Simulation summary

r2SCAN run on NbWO5 (I4mm) finished: volume = 18.3 Å³/atom
PBEsol run on lanthanum aluminum silicide (LaAlSi) (I4₁md, #109) finished: volume = 22.2 Å³/atom
PBE+D3 run on AgInSTe (I212121), -2.25% uniaxial strain along [010] finished: volume = 28.6 Å³/atom
PBE run on cubic cesium silver antimony chloride, (001) biaxial strain, ε = +3% finished: volume = 33.3 Å³/atom; vs observed: unstrained Cs2AgSbCl6 (Fm-3m): volume = 30.32 Å³/atom (213 K, diffraction)
PBEsol run on manganese telluride (P6₃/mmc, #194), at 1 GPa finished: lattice constant a = 3.957 Å, lattice constant c = 6.184 Å, density = 7.229 g/cm³, mean distance to the nearest neighbour = 2.759 Å, shortest distance from Mn to its first shell of neighbours = 2.759 Å, longest distance from Mn to its first shell of neighbours = 3.092 Å; vs observed: MnTe (α, NiAs type, P63/mmc) at ambient pressure: a = 4.143 Å (293 K), density = 6.14 g/cm³ (from older lattice constants, X-ray lattice constants)
PBE+U run on Ca3FeTa2O9 (C2) finished: net magnetic moment = 0.27 μB/atom
PBE run on lithium bismuthate (R3̄, #148) finished: hole mass (harmonic mean over directions) = 3.931 m_e, elastic constant C11 = 154.1 GPa, elastic constant C12 = 71.43 GPa, elastic constant C13 = 11.83 GPa, elastic constant C33 = 69.05 GPa
MS2 run on manganese(II) sulfide (R3̄m, #166), (0001) biaxial strain, ε = +3.6% finished: hole mass (harmonic mean over directions) = 0.339 m_e, largest spin moment on one atom = 4.173 μB; vs observed: unstrained MnS (α, Fm-3m): ordered moment = 5 μB (for Mn, low temperature, neutron diffraction)
PW91 run on GaAl2N3 (P3m1), P3m1 order with 33% unlike pairs finished: energy relative to the P3m1 order with 17% unlike pairs = -0.081 meV/atom
r2SCAN run on Mo₂Ti₂CN₃ (R3m, #160) finished: formation energy = -1.00 eV/atom
PBE+U run on cesium manganese fluoride (Cs₃MnF₆) (P1̄, #2) finished: formation energy = -2.97 eV/atom
CHGNet 0.3.0 (machine-learned potential) run on zirconium vanadium oxide (Zr₁₁VO₂₄) (Pmm2, #25) finished: volume = 11.6 Å³/atom
HSE06@PBE run on barium aluminum tantalate (Fm3̄m, #225) finished: calculated band gap = 5.48 eV
PBE+D3(BJ) run on ordered Mg₀.₅Zn₀.₅O (Amm2, #38) (remark: doubtful: it includes the strain energy of another functional's geometry) finished: formation energy = -2.03 eV/atom
PBEsol run on ordered W₀.₇₅Mo₀.₂₅O₃ (P4/mmm, #123) finished: elastic constant C33 = 631.2 GPa, elastic constant C44 = 67.62 GPa, Poisson's ratio (Hill average) = 0.275, longitudinal speed of sound in a polycrystal = 8.054 km/s, transverse speed of sound in a polycrystal = 4.485 km/s, elastic Debye temperature = 620.5 K
PBE run on KLiTa2O6 (Pmm2), +0.8% uniaxial strain along [010] finished: energy relative to the unstrained cell = 0.739 meV/atom, uniaxial stress, positive in tension = 2.481 GPa
r2SCAN run on aluminum monoxycarbide (P6̄m2, #187), at 6 GPa finished: calculated band gap = 2.64 eV
r2SCAN run on nickel antimonide (Ni₃Sb) (P6₃/mmc, #194) finished: lowest optical phonon at the zone centre (negative if imaginary) = 103.5 cm⁻¹
SevenNet-0 (machine-learned potential) run on potassium barium hydride (KBaH₃) (Pm3̄m, #221) finished: lowest optical phonon at the zone centre (negative if imaginary) = -561.1 cm⁻¹
PBEsol run on sodium cobalt gallium oxide (Na₂CoGaO₄) (C2/m, #12), +0.8% uniaxial strain parallel to [010] finished: lattice constant a = 10.59 Å, lattice constant b = 2.963 Å, lattice constant c = 5.071 Å, density = 5.044 g/cm³, mean distance to the nearest neighbour = 2.045 Å, shortest distance from Ga to its first shell of neighbours = 1.997 Å
PBEsol run on wurtzite indium arsenide (P6₃mc, #186) finished: volume = 28.2 Å³/atom; vs observed: InAs (F-43m): volume = 27.79 Å³/atom (diffraction)
PBE+U run on manganese vanadium tantalum oxide (Mn₃VTaO₉) (P2₁, #4) finished: volume = 11.4 Å³/atom
PBE run on orthorhombic perovskite BTO finished: volume = 13.7 Å³/atom; vs observed: volume = 12.87 Å³/atom (diffraction)
PBE+D3(BJ) run on ordered AlTe₀.₅Se₀.₅ (R3m, #160) finished: bulk modulus = 28 GPa
LAK run on Y6ScInN8 (P2/m) finished: calculated band gap = 1.08 eV
PBEsol run on Nb₇Co₆ mu phase, -1% uniaxial strain parallel to [0001] finished: density of states within about 0.4 eV of the Fermi level = 1.045 states/eV per atom, energy relative to the unstrained cell = 1.314 meV/atom, uniaxial stress, positive in tension = -3.019 GPa
LDA run on vanadium tin sulfide (VSnS₄), sheet finished: net magnetic moment = 0.04 μB/atom
PBE+D3(BJ) run on Sn5S8Se2 (P-3m1), P-3m1 order with 20% unlike pairs finished: calculated smallest direct gap = 1.238 eV
PBE run on barium zirconium titanium oxide (Ba₃ZrTi₂O₉) (Pmm2, #25), -1.6% uniaxial strain parallel to [010] finished: calculated smallest direct gap = 2.592 eV
MACE-MPA-0+D3(BJ) (machine-learned potential) run on ordered GaTe₀.₅Se₀.₂₅S₀.₂₅ (P3m1, #156) (remark: without LO-TO splitting) finished: highest zone-center phonon frequency = 280 cm-1
PBE run on ordered Hf₀.₅Zr₀.₅GeO₄ (I4̄, #82) (remark: doubtful: it includes the strain energy of another functional's geometry) finished: formation energy = -2.54 eV/atom
PBE run on tantalum tungsten selenide (TaWSe₄) (P6̄m2, #187) finished: density of states within about 0.2 eV of the Fermi level = 0.432 states/eV per atom